Formula	Symmetry	observed	Method	Remark	Result
3C-GaN (30 µm thick, doping 2e15 cm⁻³)	-	-	DFT (PBEsol)	-	ΔE vs. binaries 6.5 meV per atom
Ni₂TlP₂(001) surface	I4/mmm	-	learned potential, on a structure that it relaxed and DFT didn't	-	carbon adsorption energy predicted by a machine-learning interatomic potential on a structure optimised by the potential rather than by DFT 3.32 eV; CH₃ adsorption energy from a machine learning potential (structure relaxed with that potential, not DFT) 1.09 eV; MLIP adsorption energy of C relative to that of CH₃ (MLIP-relaxed structure, no DFT relaxation) 2.23 eV
Hf6Hg4C5	R-3m	-	r2SCAN, for its lowest face	-	surface energy 0.50 J/m^2; WF 4.41 eV
Li₂OsO₅(110) surface	I4mm	-	HSE06, with the vacuum from r2SCAN+rVV10	-	HSE06 ionisation potential (IP) 7.92 eV; HSE06 electron affinity of the most stable surface 5.55 eV
lead monoxide (PbO)	P6₃mc	PbO (P4/nmm): smallest direct gap 2.84 eV (300 K, optical absorption)	HSE06 hybrid DFT	-	calculated lowest direct bandgap 2.31 eV
TiV₃MoAs₄	Cm	-	DFT (PBEsol)	-	mass per unit volume 7.01 g/cm3; DOS(E_F) 0.47 per eV per atom
ZnAl₃As₃I₂	C222₁	-	r2SCAN+rVV10	-	mass per unit volume 4.28 g/cm3; decomposition energy ΔE_d (compound minus competing phases) 23 meV per atom; energy of cohesion 3.38 eV per atom
TbBS3	Pna21	-	HSE06 hybrid DFT	4f levels left out	calculated E_g 3.30 eV
L12 Cu₃Au	Pm3̄m	volume 13.08 Å³/atom (diffraction)	DFT (PBE)	-	atomic volume 13.5 Å3/atom
sodium-doped SnS with a dopant concentration of 10^18.15 cm⁻³, annealed at 275 °C after growth at 700 °C, an anion share of 1 and a hydrogen partial pressure of 10^−2.5 bar	-	-	our DFT code (r2SCAN)	hydrogen from H2 or its compound with the anion, whichever gives it the lower chemical potential	log₁₀(p/cm⁻³) 20.41; acceptor transition level relative to the VBM 0.00141 eV; decimal logarithm of the compensation charge density in cm⁻³ 15.06; chemical potential excess over saturation -0.634 eV
Al₃BC₃	P6₃/mmc	-	r2SCAN meta-GGA	-	atomic volume 11.3 Å3/atom
HfCu₂Si₂	I4/mmm	-	r2SCAN meta-GGA	-	atomic volume 14.0 Å3/atom
TbNi₂As₂(101) surface	Pnma	-	r2SCAN meta-GGA	-	r2SCAN E_ads(CH₄, molecular) -0.27 eV
TiTa₃Cu₂	P4mm	-	r2SCAN meta-GGA	-	magnetic moment per atom 0.00 Bohr magnetons per atom
solid solution of 47 mol% GaAs in InAs, Cd-doped at a level of 10^18.45 cm⁻³, grown under hydrogen (10^−1 bar, 600 °C, anion share 0.2) and thermally annealed at 400 °C	-	-	VASP (PBEsol)	an upper limit	decimal logarithm of the compensation charge density in cm⁻³ 12
1% tensile-strained Cl–Si₂Ge₁Si₁–CN with a sheet hole concentration of 2.45×10¹³ cm⁻²	-	-	Quantum ESPRESSO (PBE, charged gate)	-	electric-field-induced band gap shift -92 meV
zinc(II) sulfide (ZnS)	P4/nmm	ZnS (β, F-43m): band gap 3.66 eV	HSE06 hybrid DFT	-	calculated lowest direct bandgap 2.94 eV
KCu₄AsS₄	P2₁	-	r2SCAN meta-GGA	-	magnetic moment per atom 0.00 Bohr magnetons per atom
CsCaAl₆Si₂(001) surface	P4/mmm	-	DFT (PBE)	-	surface energy per unit area 0.19 J/m^2
Mg₃Pd	P6₃/mmc	-	DFT (PBE)	-	formation energy -0.40 eV per atom
half-Heusler MnNiSb	-	volume 17.16 Å³/atom (diffraction)	r2SCAN meta-GGA	-	atomic volume 17.0 Å3/atom
Ba₂Ir	Cmcm	-	DFT (PBE)	-	mass per unit volume 6.29 g/cm3; energy of cohesion 3.83 eV per atom; DOS(E_F) 1.18 per eV per atom
AgBi₂O₆	P2₁/c	-	r2SCAN meta-GGA	-	largest site-resolved magnetic moment 0.45 μB; saturation magnetic polarisation J_s 0.00 T; magnitude of the spin polarisation of the Fermi-level density of states 0.0 %
HgInAs₂(112) surface	I4̄2d	-	DFT (PBE)	-	surface energy per unit area 0.11 J/m^2